Simulation summary

## GdRu<sub>2</sub>P<sub>2</sub> [I4/mmm]
r2SCAN results
largest atom-resolved magnetic moment: 7.07 μB
net magnetization: 0.00 T
absolute spin polarisation at the Fermi level: 0.0 %
lowest energy among non-FM spin configurations, referenced to FM: -19 meV per magnetic atom

## LaTa<sub>3</sub>B<sub>2</sub> [P6/mmm]
r²SCAN+rVV10 results
enthalpy of formation: -0.18 eV per atom

## SiAs2O7 [P63/m]
r2SCAN results
enthalpy of formation: -1.70 eV per atom

## Li<sub>3</sub>Mg<sub>2</sub>SbTe<sub>2</sub> [P3m1], H<sub>i</sub> defect
the study of a defect (r²SCAN, against HSE06's band edges) results
E<sub>f</sub>(H_i⁺, E<sub>F</sub> = E<sub>VBM</sub>): 1.17 eV
E<sub>f</sub>(defect) at E<sub>F</sub> = (E<sub>V</sub> + E<sub>C</sub>)/2 for the most favorable chemical potentials: 1.79 eV

## CaSi (calcium monosilicide) [Pnma]
r2SCAN results
atomic volume: 23.7 Å^3/atom
measured: CaSi (Cmcm): volume = 24.22 Å³/atom (diffraction)

## KBaBe<sub>3</sub>P<sub>3</sub> [P4/nmm]
r²SCAN+rVV10 results
atomic volume: 18.4 Å^3/atom

## Na<sub>2</sub>ZrBr<sub>6</sub>(0001) slab [R-3], against: CdTe
band alignment (HSE06, as a correction to r²SCAN+rVV10) results
electron injection barrier from CdTe at the most stable face (HSE06): 0.11 eV
E<sub>v</sub>(CdTe) − E<sub>v</sub> (HSE06, lowest-energy facet): 2.16 eV
lower of the HSE06 electron and hole injection barriers from CdTe: 0.11 eV

## Si: silicon with 3 O added and 1 Si removed, structure 38f54e
r2SCAN results
ΔE vs. initial structure: -1.23 eV

## Zr<sub>5</sub>Sn<sub>13</sub>O<sub>36</sub> [P-1]
r2SCAN results
computed bandgap energy: 3.17 eV

## RbI<sub>5</sub> [Cc], no spin
r²SCAN+rVV10 results
enthalpy of formation: -0.56 eV per atom

## Y<sub>2</sub>Ge<sub>3</sub>Cl<sub>12</sub> [P-3]
r²SCAN+D4 results
magnetic moment per atom: 0.00 Bohr magnetons per atom

## LiPdTe [F-43m], (110) surface
r²SCAN+rVV10 results
workfunction: 4.55 eV

## SnS, doped with 10^18.8 cm⁻³ Na and 10^18.8 cm⁻³ Cl, grown at 375 °C with anion share 1
VASP (PBEsol with hybrid band edges) results
remark: in holes, at the solubility limit
log₁₀(doping limit/cm⁻³): 18.61

## Lu<sub>4</sub>Pd<sub>3</sub> [I4/mmm], H<sub>i</sub> defect
r2SCAN results
binding energy (BE) of one additional H atom: 1.19 eV
change in cell volume induced by one extra hydrogen atom: -0.7 Å^3
change in total magnetic moment of the cell on adding one H atom: 0.00 μB

## Li<sub>3</sub>GaO<sub>3</sub> [P-31m]
r2SCAN results
ρ<sub>calc</sub>: 3.77 g cm⁻³
signed distance to the hull of all other phases (positive above): 165 meV atom⁻¹
cohesive energy E<sub>c</sub>: 4.27 eV per atom

## CoSi2 on Si, type B, 1/3 B in plane 0, doped to 2 × 10²⁰ cm⁻³
Our DFT code (PBE) results
interfacial work of separation: 2.88 J/m^2
depth of the Fermi energy within the bands of the slab itself: 0.00 eV
log10 of the n-type specific contact resistance: -8.55 Ω cm²
base-10 logarithm of the contact resistivity to p-type material: -8.91 Ω cm²